Formula  Space group  Case  lab value  Theory  Remark  V/N [Å3/atom]
BeS (beryllium sulfide)  R-3m  -  -  MACE-MPA-0+D3(BJ) (machine-learned potential)  -  14.4
magnetite (Fe3O4)  Fd-3m  -  volume 10.56 Å³/atom (diffraction)  r2SCAN+rVV10  -  10.7
C1 N2 O2 Y2  P-3m1  -  -  PBEsol  -  13.7
As2 In4 N1 P1  P3m1  biaxially strained by -1.5% in the (10-10) plane  -  r2SCAN+SOC  -  24.0
Ca1 Fe2 N1 Si2  I4/mmm  -  -  r²SCAN  -  13.9
As2 Cr3 O2 Sr2  I-4m2  P = 8 GPa  -  mBEEF  -  15.6
ordered CdSe0.75Te0.25  Cmmm  -  -  LDA  -  23.1
Ru3 W5  P4/mmm  -  -  PBEsol  -  15.0
Cu1 Hf3 Ir2  P4/mmm  -  -  SevenNet-l3i5 (machine-learned potential)  doubtful: it relaxed to a cell whose proportions differ from the given one's by over 8%  17.4
Mg1 O4 Ti2  Cmcm  -  -  r²SCAN  -  9.7
V2Au  P-1  -  -  HSE06  -  14.5
In3BP4  Amm2  -  -  PBEsol  -  21.5
ScTaO4 (scandium tantalate)  I41/amd  -  -  PBEsol  -  13.0
Co4 Ge1 Mn3  I4/mmm  biaxially strained by +1.6% in the (100) plane  -  PBEsol  -  11.4
Al1 W1  Fd-3m  -  -  HSE06  -  14.9
Au2 S3 Sn1 Te1 Zn1  Cm  -  -  r²SCAN  -  25.0
Be3 Cd1 Se1 Te3  R3m  P = 2 GPa  -  PET-OMAD-S (machine-learned potential)  -  22.7
Au1 Ga2 Sr1 Zn1  I-4m2  -  -  HSE06  -  21.2
Ag1 N1 Ti2 Zr1  P4/mmm  [110] axis strained uniaxially by +1%  -  PET-OMAD-S (machine-learned potential)  -  15.0
Lu2InBiO6  R3  -  -  MACE-MPA-0+D3(BJ) (machine-learned potential)  -  14.1
Ba2 Cu1 O3  Immm  [001] axis strained uniaxially by +0.5%  -  PET-MAD-S 1.6 (machine-learned potential)  -  17.0
Y2SSe2  Immm  -  -  PET-MAD-S 1.6+D3(BJ) (machine-learned potential)  -  27.3
Z-phase TaCrN  P4/nmm  +1.5% biaxial strain in the (001) plane  -  r2SCAN+rVV10  -  11.2
ordered ZnMnS1.5Te0.5  Pm  -  -  HSE06  -  22.5
Ag1 Au1 Zr10  C2/m  -  -  HSE06  -  22.0
zinc-blende cadmium sulphide  -  [001] axis strained uniaxially by +0.5%  unstrained CdS (F-43m): volume 24.81 Å³/atom (diffraction)  PBEsol  -  24.7
As1 Mg1 P1 Sn1  I212121  -  -  PBEsol  -  26.1
As1 Ga1 In1 N1  Pmn21  biaxially strained by -1% in the (001) plane  -  PBEsol  -  18.5
N6 Ta1 Ti5  P-3m1  -  -  HISS  -  9.4
Ag1 Co2 Zr2  Immm  biaxially strained by -1.5% in the (001) plane  -  r²SCAN  -  16.3
Mo1 Nb1 S3 Se1  P3m1  [11-20] axis strained uniaxially by +1.5%  -  SCAN+rVV10  -  19.5
Al1 F6 Rb1 Sn1  P1  -  -  r²SCAN  -  15.6